Calculated properties

Within DFT (PBEsol), fcc Ir (Fm-3m) is found to have an atomic volume of 14.1 Å^3/atom. In experiments on Ir (Fm-3m), the volume is 14.15 Å³/atom (diffraction).
Within PET-OMAD-S (machine-learned potential), face-centered cubic palladium (at 2 GPa) is found to have an atomic volume of 14.4 Å^3/atom. As measured, Pd (Fm-3m) at ambient pressure has a volume of 14.71 Å³/atom (diffraction).